Calculated properties

Q: What does HSE06 give for the (100) surface of MgCdSSe in Pmn21 (6.2 Å film)?
A: The theoretical band gap is 3.23 eV.

Q: What does PBEsol give for a neutral Zn vacancy (VZn) (next to 3 S and 1 Te) in ordered Cd0.5Zn0.5S0.625Te0.375 in P3m1, no. 156 (48-site supercell) (remark: doubtful: the moment doesn't fit the electron count, so bands are partly filled on this k-mesh)?
A: The net spin moment of the cell is 1.105 μB and the largest spin moment on one atom is 0.133 μB.

Q: What does TASK give for a (101) film of CaCoSb2 (~8 Å thick, indexed on the ordered crystal's axes) (remark: doubtful)?
A: The largest spin moment on one atom is 1.501 μB.

Q: What does PBE0-1/3 give for vanadium substituting for Ti in TiSi3C4 in Amm2, no. 38 (1 out of 6) (remark: doubtful)?
A: The theoretical widest gap near the Fermi level is 3.057 eV.

Task: estimate the BEEF-vdW result for a (10-10) film of Fe6Co5Ni (film thickness ~10 Å, {211}-oriented with respect to the parent cubic axes, Mo in place of the outermost Fe) (remark: doubtful).
Answer: largest spin moment on one atom 2.790 μB

Task: estimate the HISS result for a (101)-oriented surface of Nb4GaSb2 in I4/mcm, no. 140 (11.2 Å slab).
Answer: density of states within about 0.2 eV of the Fermi level 0.377 states/eV per atom

Task: estimate the r²SCAN result for Zn8In8PO19 in R3m.
Answer: lattice constant a 6.912 Å and lattice constant c 34.76 Å

Q: What does HSE06 give for a (101)-oriented surface of FeCo2Al3 in P4/mmm, no. 123 (5.4 Å slab)?
A: The theoretical band gap is 0.00 eV.

Q: What does HSE06 give for Ta4GeS7 in R3m, no. 160 (dopants on mutually distant sites) (remark: doubtful: it includes the strain energy of another functional's geometry)?
A: The interaction energy of the pair (negative for attraction) is -0.660 eV.

Q: What does r²SCAN give for a (110)-oriented surface of UAu2Al2 in Cmme, no. 67 (4.3 Å slab) (remark: not the ground state)?
A: The density of states within about 0.2 eV of the Fermi level is 0.763 states/eV per atom, the spin polarisation near the Fermi level is 11.55 % and the largest spin moment on one atom is 2.823 μB.

Task: estimate the rVV10 result for a sheet of MgZnBi in C2/m, no. 12 (2-layer-thick film).
Answer: cleavage energy 0.54 J/m²

Q: What does r²SCAN+D3(BJ) give for a neutral Cd vacancy (VCd) in Mg2Ag3Cd3 in P-6m2, no. 187 (24-atom simulation cell, with respect to the elemental phases) (remark: doubtful: it includes the strain energy of another functional's geometry)?
A: The formation energy is 0.91 eV.

Q: What does r²SCAN give for Hg substituting for Cd (HgCd) in K2NaCdF6 in I4/m, no. 87 (1 out of 4)?
A: The lattice constant a is 6.002 Å, the lattice constant c is 8.742 Å, the mean distance from the doped site to its 6 nearest neighbours is 2.104 Å and the change in volume per atom is 0.731 %.

Task: estimate the HISS result for a (001)-oriented surface of UPb2TeO8 in P21/c, no. 14 (4.0 Å slab).
Answer: theoretical band gap 4.53 eV

Q: What does HSE03 give for In15GeN12As4 in Fmm2, no. 42?
A: The density of states within about 0.4 eV of the Fermi level is 0.069 states/eV per atom.

Q: What does PET-OMAD-S (machine-learned potential) give for the (100) surface of MgPd8 in I4/mmm (8.3 Å film)?
A: The surface energy is 1.93 J/m².

Q: What does LDA give for a (010)-oriented surface of Ti2V3Si4 in P21/c, no. 14 (6.4 Å slab) (remark: doubtful: it includes the strain energy of another functional's geometry)?
A: The surface energy is 2.91 J/m².

Task: estimate the MVS result for Ni3Si4 in R-3m.
Answer: density of states within about 0.2 eV of the Fermi level 0.306 states/eV per atom

In experiments on MgO2 (Pa-3), the optical gap is 4.41 eV (nanostructure, UV-Vis absorption).
Q: What does LDA give for Pb substituting for Mg (PbMg) in magnesium peroxide in Pa-3, no. 205 (1 out of 16)?
A: The theoretical widest gap near the Fermi level is 2.487 eV and the theoretical gap between filled and empty levels is 2.487 eV.

Task: estimate the HSE06 result for MoInF6 in R-3.
Answer: lattice constant a 5.520 Å and lattice constant c 14.31 Å

Task: estimate the rSCAN result for a neutral Sn vacancy (VSn) (site 4 of 4) in ordered Sn0.25Ge0.6875Si0.0625 in P3m1, no. 156 (48-site supercell) (remark: doubtful: a label or description may not fit the structure that was computed).
Answer: density of states within about 0.4 eV of the Fermi level 0.142 states/eV per atom

Task: estimate the HSE06 result for a (001)-oriented surface of Ti2NbIn in Cmcm, no. 63 (9.4 Å slab).
Answer: work function 4.36 eV

Task: estimate the PBEsol result for Ba4SiCl4 in C2/m, no. 12.
Answer: theoretical gap between filled and empty levels 0.186 eV and theoretical widest gap near the Fermi level 0.446 eV

Q: What does r²SCAN give for Pb substituting for Bi (PbBi) (4-fold site) in Ba2Pd4SbBi3 in C222, no. 21 (1 out of 9)?
A: The substitution energy is 0.10 eV.

Q: What does vdW-DF3-opt1 give for a neutral vanadium vacancy (Vac_{V}) (16-fold site) in Ti2V11 in R-3m, no. 166 (supercell size: 52 atoms, chemical potential limit: V-rich) (remark: doubtful: it includes the strain energy of another functional's geometry)?
A: The formation energy is 4.59 eV.

Task: estimate the HSE06 result for FrLiHgSe2 in I-4m2, no. 119.
Answer: theoretical band gap 1.67 eV

Q: What does PET-OMat-S (machine-learned potential) give for La2Fe3 in P-3m1, no. 164 (remark: doubtful: it relaxed to a cell whose proportions differ from the given one's by over 8%)?
A: The shear modulus (Hill average) is 25.36 GPa, the Young's modulus (Hill average) is 61.22 GPa, the elastic constant C11 is 86.19 GPa, the elastic constant C12 is 28.14 GPa, the elastic constant C13 is 13.67 GPa and the elastic constant C33 is 48.02 GPa.

Q: What does HSE06 give for a neutral Ru-on-Ir antisite (next to 12 Ir) in RuIr7 in Fm-3m (32-atom cell)?
A: The density of states within about 0.4 eV of the Fermi level is 0.748 states/eV per atom.

In experiments on CdO (Fm-3m), the smallest direct gap is 2.28 eV (100 K, thermoreflectance).
Q: What does HISS give for wurtzite CdO in P63mc?
A: The theoretical smallest direct gap is 1.875 eV.

Q: What does MACE-MPA-0 (machine-learned potential) give for Cu substituting for Fe (CuFe) in Fe3Al2Ge in P63/mmc, no. 194 (1 out of 18)?
A: The substitution energy is 0.32 eV.

Task: estimate the PBEsol result for a neutral Sr vacancy in SrAg2SeTe in P3m1 (30-atom cell) (remark: doubtful).
Answer: net spin moment of the cell 0.028 μB

Task: estimate the r²SCAN result for Mg2Pb3S4Se in C2/m.
Answer: lattice constant a 6.945 Å, lattice constant b 4.009 Å and lattice constant c 17.03 Å